Calculated properties

ZnN2F2 in C2/m, external pressure of 2 GPa; rVV10 (remark: without LO-TO splitting); highest zone-center phonon 2325 cm-1
CuAu-type CuInS2, under biaxial strain of +1% in the (001) plane, other dimensions fixed; LDA; lowest optical phonon at the zone centre (negative if imaginary) 68.77 cm⁻¹
SiSe2F5 in C2/m, sheared by +2.25% between the [100] and [010] axes; HSE06+D3(BJ); lowest optical phonon at the zone centre (negative if imaginary) 42.79 cm⁻¹
BN in P-6m2; GW (G0W0 from PBE); calculated smallest direct gap 5.895 eV [experiment: BN (hexagonal (h-BN), P63/mmc): smallest direct gap 6.4 eV (film, 300 K, photocurrent spectroscopy)]
YGa intermetallic in Cmcm; PBEsol; lowest optical phonon at the zone centre (negative if imaginary) 97.61 cm⁻¹
Sr3Lu2Ag2O5Se2 in I4/mmm; r²SCAN; hole mass (harmonic mean over directions) 0.786 m_e
TaN in I41md, +2.4% biaxial strain in the (001) plane; r²SCAN; lattice constant a 2.976 Å; lattice constant c 10.15 Å; density 14.41 g/cm³; mean distance to the nearest neighbour 2.261 Å; shortest distance from Ta to its first shell of neighbours 2.261 Å; longest distance from Ta to its first shell of neighbours 2.266 Å [experiment: unstrained TaN (phase not stated): density 13.7 g/cm³ (bulk)]
ScAlN2 in P3m1, at 10 GPa; r²SCAN; lattice constant a 3.474 Å; lattice constant c 4.285 Å; density 3.705 g/cm³; mean distance to the nearest neighbour 2.006 Å; shortest distance from Al to its first shell of neighbours 2.006 Å; longest distance from Al to its first shell of neighbours 2.124 Å
Cd2YBiO6 in R3; PBEsol; volume 13.8 Å³/atom
strontium magnesium antimonide Sr2MgSb2 in Cmc21; r2SCAN+SOC; hole mass (harmonic mean over directions) 0.439 m_e
ordered Cd2PtIn0.5Al0.5 in P-6m2; r²SCAN; volume 19.4 Å³/atom
yttrium tungsten oxide Y6WO12 in R-3; r²SCAN; static dielectric constant 22.4
ZnGa2GeN4 in Pmm2; PBE0; calculated smallest direct gap 2.523 eV [experiment: ZnGa2GeN4 (alloy, P63mc): band gap 3.02 eV]
alpha-Ti, under uniaxial strain of -0.5% in the [11-20] direction; MACE-MPA-0 (machine-learned potential); volume 17.3 Å³/atom [experiment: unstrained Ti (P63/mmc): volume 17.66 Å³/atom (diffraction)]
K2SrSiO4 in I-42m; PBEsol+D3; volume 16.0 Å³/atom
scandium gallium oxide Sc3GaO in Pmmm; HSE06 (remark: doubtful: it includes the strain energy of another functional's geometry); formation energy -1.50 eV/atom